Computed values

Formula	Space group	System	Functional	Remark	Result	measured
Hf1 O9 Sn2 Sr3	#123	-	DFT (PBE)	-	volume 14.0 Å³/atom	-
Hf1 S2 Se2 Zr1	-	two-dimensional structure, in-plane ε$_{xx}$ = ε$_{yy}$ = +2%	WC	-	electron affinity 5.41 eV	-
Li2 Mn1 O8 Ta3	#160	+2% strain applied along the [0001] axis	SevenNet-l3i5 (machine-learned potential)	-	volume 12.0 Å³/atom	-
Al6N5P	P3m1	-	MS2	-	density of states within about 0.4 eV of the Fermi level 0.048 states/eV per atom	-
Ba2SrTi3O9	Pm	-	r2SCAN meta-GGA	-	formation energy -3.47 eV/atom	-
Eu1 Hf1 K1 O6 W1	#216	-	DFT (PBEsol)	-	formation energy -2.77 eV/atom	-
AgIr3Ni2	P3m1	-	PET-OMat-S (machine-learned potential)	-	shear modulus (Hill average) 86.44 GPa; Young's modulus (Hill average) 229.8 GPa; elastic constant C11 409.8 GPa; elastic constant C12 172.5 GPa; elastic constant C13 133.5 GPa; elastic constant C33 339.5 GPa	-
auric selenide (Au$_{2}$Se$_{3}$)	#43	-	vdW-DF-C09	doubtful: it relaxed to a cell whose proportions differ from the given one's by over 8%	volume 22.9 Å³/atom	-
As2 O2 Pb1 Te2	#166	-	r2SCAN+rVV10	-	calculated smallest direct gap 0.818 eV	-
Re$_2$Se$_3$S	-	two-dimensional (2D) nanosheet, on the lattice of Ta2Se3S	MS2	doubtful	work function 4.85 eV	-
Au2 In3 Sb1	#160	-	PET-OMAD-S (machine-learned potential)	-	volume 23.9 Å³/atom	-
Cl1 Nb1 P1	#187	at a pressure of 3 GPa	PBE+D3(BJ)	-	calculated band gap 0.00 eV	-
Ag1 Ca1 Ge1	#189	biaxially strained by +0.5% in the (0001) plane	SevenNet-l3i5 (machine-learned potential)	-	volume 22.1 Å³/atom	-
Al1 C2 Ga1 Mn6	#123	-	DFT (PBE)	-	density of states within about 0.2 eV of the Fermi level 0.768 states/eV per atom; spin polarisation near the Fermi level -40.59 %; largest spin moment on one atom 1.708 μB	-
rock-salt LaSb	Fm-3m	+0.5% biaxial strain in the (001) plane	revPBE+D3(BJ)-ATM	-	energy relative to the unstrained cell 0.822 meV/atom; mean in-plane stress, positive in tension 0.768 GPa	-
Mo7CrN8	Pmm2	+2.4% biaxial strain in the (001) plane	DFT (PBEsol)	-	lattice constant a 2.878 Å; lattice constant b 11.48 Å; lattice constant c 4.793 Å; density 8.764 g/cm³; mean distance to the nearest neighbour 2.126 Å; shortest distance from Mo to its first shell of neighbours 2.110 Å	-
SnO2	P6222	-	mBJ	-	calculated band gap 4.13 eV	SnO2 (phase not stated): band gap 3.6 eV (macroscopic bulk)
silver tetrachlorogallate (AgGaCl$_{4}$)	#12	-	PBE+D3(BJ)	-	formation energy -0.92 eV/atom	-
Mo1 N2 Zr1	#187	-	PET-OMat-S (machine-learned potential)	-	formation energy -0.90 eV/atom	-
CdZnO2	P3m1	+2.4% biaxial strain in the (0001) plane	DFT (PBEsol)	-	volume 14.2 Å³/atom	-
manganese monoantimonide (MnSb)	#216	-	r2SCAN meta-GGA	-	net magnetic moment 2.00 μB/atom	MnSb (P63/mmc): saturation moment per atom 1.76 μB (extrapolated to 0 K)
MgZnO2	R-3m	+1.5% uniaxial strain along [11-20]	PBE0	-	calculated band gap 4.76 eV	Mg0.5Zn0.5O (alloy): band gap 4.5 eV (film, metastable solid solution)
ordered ZnSe$_{0.5}$Te$_{0.5}$	#160	biaxially strained by -1% in the (0001) plane	DFT (PBE)	-	strain normal to the (0001) plane 0.602 %	-
Co1 In3	#136	biaxially strained by +1.5% in the (001) plane	PET-OMAD-S (machine-learned potential)	-	volume 20.3 Å³/atom	unstrained Co1 In3 (P42/mnm): volume 20.70 Å³/atom (diffraction)